1. TmPd6Si4 (P-6m2): r2SCAN atomic volume 15.2 Å³/atom
2. scandium ruthenium silicide (Sc2RuSi2) (C2/m): r2SCAN modulus of rigidity 76 GPa, E 190 GPa
3. tungsten molybdenum boride (WMoB) (Fmmm), (100) facet: the study of adsorption in HSE06 (starting from r2SCAN's structures) HSE06 adsorption energy of H -1.09 eV
4. silver vanadium molybdenum fluoride (Ag8V7MoF48) (P-1): HSE06 computed energy gap 0.78 eV
5. silver cadmium indium sulfide (AgCdInS3) (P2_1): r2SCAN enthalpy of formation -0.65 eV/atom
6. ScFe6Sn6 intermetallic (P6/mmm), (10-10) facet: r2SCAN r2SCAN energy change on adsorption of CO2 without dissociation -1.79 eV
7. sodium tungsten nitride (Na3WN3) (Cc), (010) facet: r2SCAN surface formation energy 0.69 J/m²
8. barium erbium nickel oxide (BaEr2NiO5) (Immm): r2SCAN+U (remark: 4f moments left out) highest magnetic moment on any atom 1.60 μB, saturation magnetic polarisation Js 0.00 T, energy change from FM to the most stable non-FM ordering -60 meV per magnetic atom [measured: ordered moment = 7.9 μB (for Er, 4 K, neutron powder diffraction)]
9. bismuth scandium sulfide (BiScS3) (R3c): r2SCAN+rVV10, without spin-orbit coupling, at 300 K electron density-of-states effective mass 4.37 mₑ, density of states effective mass of holes mdh 3.70 mₑ
10. Sr (Fm-3m), (331) facet: vdW-DF3-opt2 workfunction 2.74 eV [measured: Sr (Fm-3m): work function = 2.59 eV (experimental value quoted from Michaelson's 1977 compilation)]
11. Mn5Sn3 (P63/mcm): r2SCAN enthalpy of formation 0.03 eV/atom
12. sodium neodymium oxide (NaNdO2) (R-3m): r2SCAN self-trapped hole (STH) binding energy 0.627 eV, hole polaron level above the VBM 1.66 eV
13. Cd4TeSe3 (Pmm2), (001) facet: r2SCAN+rVV10 surface formation energy 0.54 J/m²
14. CeNiC2 (Amm2), (100) surface: r2SCAN surface formation energy 1.62 J/m²
15. strontium tantalum oxide (Sr3Ta2O8) (C2/c): r2SCAN modulus of rigidity 39 GPa, E 103 GPa
16. HfZr3 (P63/mmc), (0001) surface, slab: large: RPBE CO adsorption energy (RPBE) -2.495 eV
17. gallium chromium nitride (Ga35CrN36) (Cm): HSE06 computed energy gap 1.79 eV
18. Sc5CuIn3 intermetallic (P6_3/mcm): r2SCAN+rVV10 ρ 5.34 g/cc, formation energy with respect to competing phases 41 meV/atom, E_coh 4.13 eV/atom, density of states at the Fermi level 0.77 per eV per atom
19. Ag16Cd8PtSi7O32 (P1): r2SCAN atomic volume 13.6 Å³/atom
20. TeSO4 (Cc): r2SCAN total magnetic moment per atom 0.00 Bohr magnetons per atom
21. FeZn2 (I4/mmm), pair: Fe Zn: PET-OMATPES, in a cluster expansion on structures that the potential relaxed and DFT didn't order–disorder Tc (MLIP cluster expansion) 820 K, temperature of complete disorder from a cluster expansion fitted to a machine-learned potential 840 K, antisite fraction at 1000 K from an MLIP-based cluster expansion 66.7 %, chemical ordering energy from a cluster expansion fitted to a machine-learning potential 45 meV/atom
22. G-phase Sc6Ni16Si7: r2SCAN (remark: the magnetic order is undecided) highest magnetic moment on any atom 0.04 μB, saturation magnetic polarisation Js 0.03 T, magnitude of the spin polarisation of the Fermi-level density of states 3 %, energy change from FM to the most stable non-FM ordering 3 meV per magnetic atom
23. Al4SbAs3 (P-43m): HSEsol total magnetic moment per atom 0.00 Bohr magnetons per atom
24. SrMg5Au2 intermetallic (Immm): r2SCAN atomic volume 23.7 Å³/atom